DFT results

Task: estimate the r2SCAN+D3(BJ) result for LuHAt2 (P63/mmc) (at 1 GPa).
Answer: lowest optical phonon at the zone centre (negative if imaginary) 13.79 cm⁻¹

Q: What does r²SCAN give for Ag2In2Te3Se (C2)?
A: The volume is 33 Å³ per atom.

Task: estimate the HSE06 result for monoclinic Na2AcLuS4 (P2/m).
Answer: lowest optical phonon at the zone centre (negative if imaginary) 52.50 cm⁻¹

Task: estimate the LDA result for monoclinic KNaCdO2 (C2/m).
Answer: formation energy -1.3 eV per atom

Task: estimate the PBEsol result for Ge2SiN4 (R3m) (remark: doubtful: two programs disagree under PBEsol).
Answer: formation energy -0.4 eV per atom

Task: estimate the r2SCAN+rVV10 result for orthorhombic PtPO2F6 (Cmmm).
Answer: net magnetic moment 0.1 μB per atom

Task: estimate the SevenNet-l3i5+D3(BJ) (machine-learned potential) result for Tl2Ga2Se3Te (R3m).
Answer: volume 31 Å³ per atom

Task: estimate the PET-OMat-S (machine-learned potential) result for rhombohedral Y2Ga2AlN5 (R-3m).
Answer: volume 11 Å³ per atom

Task: estimate the PBEsol result for monoclinic Fr3Cs3H2F4 (C2/m).
Answer: volume 29 Å³ per atom

Task: estimate the r²SCAN result for A15 V3Au (Pm-3n) (+1.2% biaxial strain in the (001) plane).
Answer: lowest optical phonon at the zone centre (negative if imaginary) 78.12 cm⁻¹

Q: What does PET-OMAD-S (machine-learned potential) give for rhombohedral Sc5C (R-3m)?
A: The volume is 21 Å³ per atom.

Q: What does LDA give for modderite (CoAs)?
A: The volume is 13 Å³ per atom.
Experimentally, it has a volume of 13.52 Å³/atom (diffraction).